Simulation summary

PBE run on trirutile magnesium ditantalate, (001) face, 13.9 Å film finished: ionization potential (IP) = 7.47 eV
PBE run on HfZr2SeS5, sheet finished: ionization potential (IP) = 6.17 eV
PBEsol run on AgTlSe₂ in R3m, No. 160, (112̄0) face, 8.7 Å film finished: ionization potential (IP) = 5.23 eV
HSE06@PBE run on GaAl₂P₃ in P3m1, No. 156, (112̄0) face, 3.9 Å film finished: ionization potential (IP) = 6.38 eV
LDA run on ordered Si₀.₅Sn₀.₅ in Pmm2, No. 25, (100) face, 14.9 Å film, hydrogen-capped finished: ionization potential (IP) = 4.44 eV
PBEsol+D3 run on quartz (silicon(IV) oxide) in P3₂21, No. 154, (0001) face, 12.7 Å film finished: ionization potential (IP) = 8.45 eV; vs lab value: SiO2 (amorphous): ionisation energy 9.4 eV
r²SCAN+rVV10 run on NiNbO₄ in P2/c, No. 13, (001) face, 5.0 Å film finished: ionization potential (IP) = 7.05 eV
PBEsol run on cesium silicofluoride in Fm3̄m, No. 225, (110) face, 12.5 Å film finished: ionization potential (IP) = 7.82 eV
PBE run on Ga2GeSiO7 in Cm, (010) surface, 8.2 Å film finished: ionization potential (IP) = 7.57 eV
HSE06@PBE run on BiAsSeTe2 in R3m, sheet, 3 layers (remark: doubtful) finished: ionization potential (IP) = 4.98 eV
HSE06@PBE run on Bi₂OSe₂ in P4/nmm, No. 129, (100) face, 8.1 Å film finished: ionization potential (IP) = 5.67 eV
LDA run on CdZrCSe in P3m1, (11-20) surface, 4.0 Å film finished: ionization potential (IP) = 4.19 eV
LDA run on antifluorite dilithium sulfide, (111) face, 6.6 Å film finished: ionization potential (IP) = 4.89 eV
PBEsol run on corundum-type In2O3 in R-3c, (0001) surface, 7.4 Å film finished: ionization potential (IP) = 6.65 eV; vs lab value: In2O3 (Ia-3): ionisation energy 8.15 eV
HSE06@PBE run on rutile tin(IV) oxide, (101) face, 10.8 Å film finished: ionization potential (IP) = 8.58 eV; vs lab value: SnO2 (rutile, P42/mnm): ionisation energy 8.5 eV
SCAN run on diamond cubic Si in Fd-3m, (111) surface, 12.6 Å film, hydrogen-capped finished: ionization potential (IP) = 4.97 eV
PBE run on ordered InP₀.₅As₀.₅ in P2₁3, No. 198, (001) face, 11.1 Å film finished: ionization potential (IP) = 4.91 eV
r²SCAN+rVV10 run on SrBiS2F in P4/nmm, sheet, 1 layer finished: ionization potential (IP) = 5.30 eV
PBE+D3 run on Ga2AlP3 in I-4m2, (100) surface, 3.9 Å film finished: ionization potential (IP) = 5.62 eV
r²SCAN+rVV10 run on Al₂Ge₂O₇ in C2/c, No. 15, (001) face, 9.1 Å film finished: ionization potential (IP) = 8.39 eV
LDA run on Sc3AlN4 in R-3m, (11-20) surface, 6.3 Å film finished: ionization potential (IP) = 3.78 eV
HSE06@PBE run on matlockite (PbFCl) in P4/nmm, (100) surface, 8.1 Å film finished: ionization potential (IP) = 7.49 eV
SCAN run on rutile-type calcium dibromide, (001) face, 6.6 Å film finished: ionization potential (IP) = 6.49 eV
LDA run on GaVC₂ in P6₃mc, No. 186, (112̄0) face, 6.6 Å film finished: ionization potential (IP) = 4.83 eV
r²SCAN+D3(BJ) run on ordered Ga₀.₅Al₀.₅N in P3m1, No. 156, (112̄0) face, 6.3 Å film finished: ionization potential (IP) = 6.08 eV
PBEsol run on Hg₂AsI in R3m, No. 160, (112̄0) face, 4.5 Å film finished: ionization potential (IP) = 5.64 eV
PBE run on GaSb, (110) film, about 11 Å thick, with As for the outermost Sb finished: ionization potential (IP) = 4.61 eV
PBEsol run on magnesium monoxide, (110) face, 13.4 Å film finished: ionization potential (IP) = 4.67 eV; vs lab value: MgO (Fm-3m): ionisation energy 9.1 eV (UPS)
rSCAN run on lithium fluoride, (110) face, 7.2 Å film finished: ionization potential (IP) = 7.55 eV; vs lab value: LiF (Fm-3m): ionisation energy 12 eV (photoemission threshold, Eg + Ea)
PBEsol run on silver indium ditelluride in R3m, No. 160, (112̄0) face, 8.8 Å film finished: ionization potential (IP) = 4.59 eV
PBEsol+D3 run on ordered HgS₀.₅Se₀.₅ in P3m1, No. 156, (112̄0) face, 4.3 Å film finished: ionization potential (IP) = 5.74 eV
LDA run on boron monophosphide in Fmm2, No. 42, sheet, 2 layers finished: ionization potential (IP) = 5.07 eV